Calculated properties

With TPSS, we obtain for a neutral vacant scandium site (VSc) (8-fold site) in hexagonal Sc5Si3 [P63/mcm, no. 193] (simulation box of 32 atoms) a N(E) within ~0.4 eV of EF of 0.627 states/eV per atom.
With MS2, we obtain for an oxygen atom occupying a carbon lattice site (OC) in orthorhombic HfTiCSi [Pmn21, no. 31] (12.5% O-doped) a N(E) within ~0.4 eV of EF of 0.436 states/eV per atom.
Calculations on C15 MgZn2 [Fd-3m] with PBEsol yield a N(E) within ~0.4 eV of EF of 0.271 states/eV per atom.
Calculations on a tantalum atom occupying a zirconium lattice site (TaZr) in monoclinic ZrAl3 [C2/m, no. 12] (substituted fraction x = 1/8) with r2SCAN yield a N(E) within ~0.4 eV of EF of 0.263 states/eV per atom.
Calculations on neutral interstitial carbon (C_{i}) in orthorhombic Si5C [Imm2, no. 44] (simulation box of 30 atoms) with GFN1-xTB (tight binding) yield a N(E) within ~0.4 eV of EF of 0.176 states/eV per atom.
Calculations on a neutral H interstitial in rock-salt TaC [Fm-3m] (32-atom cell) with r2SCAN yield a N(E) within ~0.4 eV of EF of 0.278 states/eV per atom.
With PBE, we obtain for tetragonal LaMnSi [P4/nmm, no. 129] a N(E) within ~0.4 eV of EF of 0.839 states/eV per atom, an electron spin polarization in an energy window around EF of -47.18 % and a max. atomic spin moment ms of 1.831 μ_B. Experimentally, LaMnSi (P4/nmm) has an ordered moment of 3.27 μB (powder, for Mn, 1.4 K, neutron diffraction).
With revTPSS, we obtain for ε-Au3In a N(E) within ~0.4 eV of EF of 0.305 states/eV per atom.
Calculations on Hf2Zr2TiN5 [R-3m] with rVV10 yield a N(E) within ~0.4 eV of EF of 0.346 states/eV per atom.
With PBE, we obtain for a neutral N vacancy in Hf2CN [R-3m] (28-atom cell) a N(E) within ~0.4 eV of EF of 0.215 states/eV per atom.
Calculations on a neutral vacant cobalt site (VCo) in cubic Co2CrSi [Fm-3m, no. 225] (simulation box of 32 atoms) with rSCAN yield a N(E) within ~0.4 eV of EF of 0.486 states/eV per atom, an electron spin polarization in an energy window around EF of 95.08 %, a total magnetic moment per cell of 29.02 μ_B and a max. atomic spin moment ms of 2.103 μ_B.
Calculations on a bismuth atom occupying a selenium lattice site (BiSe) in tetragonal CuRh2Se4 [I41/amd, no. 141] (substituted fraction x = 1/16) with r2SCAN+SOC yield a N(E) within ~0.4 eV of EF of 0.355 states/eV per atom.
Calculations on a neutral Se vacancy (next to 2 Mo and 1 Nb) in Nb2WMoSe8 [Pmm2] (24-atom cell) with GFN1-xTB (tight binding) yield a N(E) within ~0.4 eV of EF of 0.509 states/eV per atom.
Calculations on a boron atom occupying a carbon lattice site (B_{C}) in cubic VC (substituted fraction x = 1/16) with r2SCAN yield a N(E) within ~0.4 eV of EF of 0.535 states/eV per atom.
With RPBE, we obtain for trigonal HfTi2N3 [P-3m1, no. 164] a N(E) within ~0.4 eV of EF of 0.379 states/eV per atom.
With PBE, we obtain for As substituting for P (next to 2 Mo and 4 W) in TaWMo2P4 [Pmm2] (under -0.8% of biaxial strain in the (001) plane (on the ordered crystal's own axes), 6.25% As) a N(E) within ~0.4 eV of EF of 0.381 states/eV per atom.
Calculations on a gold atom occupying a cobalt lattice site (AuCo) (site 3 of 5) in hexagonal RhCo2 [P-6m2, no. 187] (4.17% Au-doped) with vdW-DF-C09 yield a N(E) within ~0.4 eV of EF of 1.183 states/eV per atom, an electron spin polarization in an energy window around EF of -27.79 %, a total magnetic moment per cell of 47.68 μ_B and a max. atomic spin moment ms of 1.883 μ_B.
With PBEsol, we obtain for a neutral vacant cadmium site (VCd) (next to 10 Cd and 2 Sn) in rhombohedral Cd5Sn [R32, no. 155] (simulation box of 24 atoms) (remark: doubtful) a N(E) within ~0.4 eV of EF of 0.359 states/eV per atom.
With PBE, we obtain for Zn substituting for Al in Cr2AlB2 [Cmmm] (1 in 5) a N(E) within ~0.4 eV of EF of 0.588 states/eV per atom.
Calculations on orthorhombic Fe2CoNi3B6 [Amm2, no. 38] with PW91 yield a N(E) within ~0.4 eV of EF of 0.442 states/eV per atom, an electron spin polarization in an energy window around EF of -8.08 % and a max. atomic spin moment ms of 1.184 μ_B.
Calculations on a neutral vacant bismuth site (VBi) in hexagonal NaBi3 [P63/mmc, no. 194] (simulation box of 24 atoms) with PBE+D3(BJ) yield a N(E) within ~0.4 eV of EF of 0.461 states/eV per atom.
With PBE, we obtain for hexagonal Hf2Zr3Pb [P-6m2, no. 187] a N(E) within ~0.4 eV of EF of 0.879 states/eV per atom.
Calculations on a neutral C vacancy (site 1 of 4) in Si5C4Ge [Cm] (30-atom cell) with BLYP yield a N(E) within ~0.4 eV of EF of 0.121 states/eV per atom.
With PBEsol, we obtain for a 2D sheet of NbS2 (remark: doubtful) a N(E) within ~0.4 eV of EF of 0.674 states/eV per atom.